Simulation summary

Q: What does DFT-r2SCAN give for the (1 0 0) Sr2ZrTiO6 surface (space group I4/m) (5.7 Å thick layer)?
A: The electron affinity is 1.6 eV.

Experiment gives TiO2 (rutile, P42/mnm) an electron affinity of 3.9 eV (approximate).
Task: estimate the DFT-PBE result for the (0 0 1) surface of TiO2(B) (space group C2/m) (12.5 Å thick layer).
Answer: electron affinity 4.6 eV

Task: estimate the DFT-HSE06 result for the (11-20) Ga3Al2P4As surface (space group R3m) (7.9 Å thick layer).
Answer: electron affinity 4.0 eV

Q: What does rSCAN give for the (10-11) CaMg2Sb2 surface (space group P-3m1) (10.6 Å thick layer)?
A: The electron affinity is 3.9 eV.

Q: What does DFT-HSE06 give for a sheet of WSeTe (space group P63mc) (3L) (remark: doubtful)?
A: The electron affinity is 5.1 eV.

Task: estimate the HSE06@PBE result for the (10-11) surface of GaAlO3 (space group R-3) (4.0 Å film).
Answer: electron affinity 3.1 eV

Q: What does DFT-PBEsol give for the (1 1 1) α-Sn surface (3.8 Å layer with hydrogen surface passivation)?
A: The electron affinity is 4.3 eV.

Q: What does DFT-r2SCAN give for the (1 1 0) CaH2 surface (space group Fm-3m) (22.8 Å thick layer)?
A: The electron affinity is 2.1 eV.

Task: estimate the DFT (LDA) result for the (11-20) GaAlNP surface (space group P3m1) (8.7 Å thick layer).
Answer: electron affinity 4.4 eV

Q: What does PBE0@PBE give for a sheet of WSTe (space group R3m) (2 layers) (remark: doubtful)?
A: The electron affinity is 5.1 eV.

Task: estimate the revPBE result for the (1 0 0) orthorhombic Ag2Se surface (9.0 Å thick layer).
Answer: electron affinity 4.1 eV

In experiments on the (100) surface of Ga2O3 (C2/m), the electron affinity is 4 eV (single crystal, (100) face, photoemission spectroscopy).
Q: What does DFT-PBEsol give for the (1 0 0) monoclinic Ga2O3 surface (6.0 Å thick layer)?
A: The electron affinity is 4.9 eV.